PET-OMat-S (machine-learned potential) gives zinc-blende GaN (F-43m) (-1.2% biaxial strain in the (110) plane) (remark: without LO-TO splitting) a top zone-centre optical mode of 532 cm⁻¹. When unstrained GaN (F-43m) is measured, the highest zone-centre phonon is 552 cm⁻¹. HSE06@PBE gives ordered W₀.₅Mo₀.₅Te₂ (No. 187) (shear strain of +1.2% between the [11̄00] and [0001] directions) a computed energy gap of 1.12 eV. GGA-PBE gives Hf₂NbGeO₈ (No. 12) (remark: doubtful) an electronic density of states near the Fermi level (within about 0.4 eV) of 0.185 states/eV per atom. PBE+D3(BJ) gives SbGaSe₂Te (No. 8) (ε_[001] = +1.2%, uniaxial) an electronic density of states near the Fermi level (within about 0.2 eV) of 0.183 states/eV per atom, an E_strained − E_unstrained of 0.614 meV/atom and a stress along the uniaxial loading direction (positive for tension) of 0.649 GPa. GGA-PBE predicts that ordered Sc₀.₅In₀.₅N (No. 59) has a hole conductivity effective mass (directional harmonic mean) of 0.590 m_0, a G_Hill of 104.3 GPa, a modulus of elasticity (Hill average) of 261.6 GPa, a Poisson's ratio νH in the Hill approximation of 0.254 and a longitudinal sound velocity vl (polycrystalline) of 7.062 km s⁻¹. PBE+D2 predicts that CaMn₂Se₃ (No. 164) (remark: not the ground state) has a net magnetic moment μ of 1.63 μB/atom. PBE+D3(BJ) predicts that tungsten(IV) sulfide (No. 194) (+3% (0001) biaxial strain) has a volume per atom of 18.3 Å3/atom. Experimentally, unstrained WS2 (P63/mmc) has a volume of 17.68 Å³/atom (diffraction). GGA-PBEsol gives cubic zinc telluride (remark: without LO-TO splitting) a top zone-centre optical mode of 183 cm⁻¹. Experiment gives it a highest zone-centre phonon of 177 cm⁻¹ (zinc blende, single crystal, 300 K, off-resonance Raman). r2SCAN meta-GGA predicts that ZrNb₃Si₄ (No. 6) (under an applied pressure of 2 GPa) has a lattice parameter along the a axis of 5.087 angstrom, a cell length b of 3.737 angstrom, a c-axis lattice parameter of 6.608 angstrom, a volumetric mass density of 6.375 g/cc, a nearest-neighbor distance averaged over all atoms of 2.516 angstrom and an average Nb-site bond length (7 nearest neighbors) of 2.663 angstrom. GGA-PBE predicts that Ga₅ScN₆ (No. 156) (at the lattice parameters of Ga₅AlN₆) has a frequency of the lowest Γ-point optical mode (negative values denote imaginary frequencies) of 55.45 cm⁻¹, a mean clamped-ion dielectric constant of 5.998, an orientationally averaged refractive index in the long-wavelength limit of 2.449 and an extraordinary minus ordinary refractive index of 0.004. rigid-ion Morse (force field) predicts that ordered Sn₀.₂₅Si₀.₇₅O₂ (No. 143) (under an applied pressure of 1.5 GPa) has a volume per atom of 18.1 Å3/atom. AM05 predicts that Li₂Sn₅ (No. 127) has a volume per atom of 23.3 Å3/atom. As measured, it has a volume of 23.56 Å³/atom (diffraction). r2SCAN meta-GGA predicts that TaNb₂P₃ (No. 38) has a volume per atom of 15.9 Å3/atom. r2SCAN meta-GGA gives ordered Ta₀.₂Nb₀.₈C (No. 187) a volume per atom of 11.6 Å3/atom. PBE+D3(BJ) gives wurtzite mercury(II) selenide a θD from elastic constants of 134.1 K. In the lab, HgSe (F-43m) shows a Debye temperature of 151 K. GGA-PBEsol predicts that silver hydrogen difluoride (No. 166) (under an applied pressure of 12 GPa) has a frequency of the lowest Γ-point optical mode (negative values denote imaginary frequencies) of 26.72 cm⁻¹ and a mean clamped-ion dielectric constant of 3.725. GGA-PBE gives CuAl2-type chromium diantimonide (ferromagnetic) a net magnetic moment μ of 0.70 μB/atom. In experiments on CrSb2 (I4/mcm), the saturation moment per atom is 0.4 μB (saturation moment). GGA-PBE predicts that ordered In₀.₂₅Ga₀.₇₅Sb (No. 38) (under an applied pressure of 2 GPa) has a volume per atom of 30.3 Å3/atom. r2SCAN meta-GGA predicts that Li₇NbO₆ (No. 146) (-1% (0001) biaxial strain) has a hole conductivity effective mass (directional harmonic mean) of 1.254 m_0. PBE+D3(BJ) gives ordered Hf₀.₅Zr₀.₅S₂ (No. 164) (+1.6% (0001) biaxial strain, out-of-plane dimension fixed) a computed energy gap of 0.82 eV. PET-OMAD-S (machine-learned potential) predicts that Li2BiSbO6 (P4/m) (at 6 GPa) has a volume per atom of 11.5 Å3/atom. PET-MAD-S 1.6 (machine-learned potential) predicts that SnSi5C2Ge4 (Pm) has a formation enthalpy of 0.30 eV atom⁻¹. r2SCAN meta-GGA gives Fe2Ru3Ni3 (Pmmm) (+2.4% uniaxial strain along [010], other dimensions held) a net magnetic moment μ of 1.02 μB/atom. r2SCAN meta-GGA gives wurtzite H₄NF (+1% (0001) biaxial strain) a low-frequency dielectric constant of 4.1. PET-OMat-S (machine-learned potential) gives WSeO₆ (No. 123) a frequency of the lowest Γ-point optical mode (negative values denote imaginary frequencies) of -282.7 cm⁻¹. GGA-PBEsol predicts that ordered IrGe₀.₅Si₀.₅ (No. 31) has a volumetric mass density of 13.69 g/cc, a nearest-neighbor distance averaged over all atoms of 2.451 angstrom, a lattice parameter along the a axis of 3.360 angstrom, a cell length b of 5.582 angstrom, a c-axis lattice parameter of 6.275 angstrom and an average Ir-site bond length (10 nearest neighbors) of 2.679 angstrom. r2SCAN meta-GGA predicts that LiHSbNbO₆ (No. 146) has a formation enthalpy of -1.88 eV atom⁻¹. GGA-PBE predicts that ordered CoSe₀.₅S₀.₅ (No. 187) has a volume per atom of 13.6 Å3/atom. GGA-PBEsol gives TiSiC₂ (No. 8) (ordered Pm structure with 50% unlike-atom pairs) a computed energy gap of 1.23 eV. GGA-PBEsol predicts that ScCu2InO4 (C2/m) (remark: doubtful) has a mean clamped-ion dielectric constant of 5.710 and an orientationally averaged refractive index in the long-wavelength limit of 2.390. GFN1-xTB (tight binding) gives a sheet of NbMo2ReS8 (+2% biaxial strain in its plane) (remark: doubtful: the gap is so narrow that the bands may be inverted) an average electron effective mass of 0.70 m_0. GW (G₀W₀@PBE) predicts that HfPtS₄ (No. 10) (remark: doubtful: the step to a band edge, which was taken from another method's bands, may not hold here) has a computed direct band gap of 1.543 eV.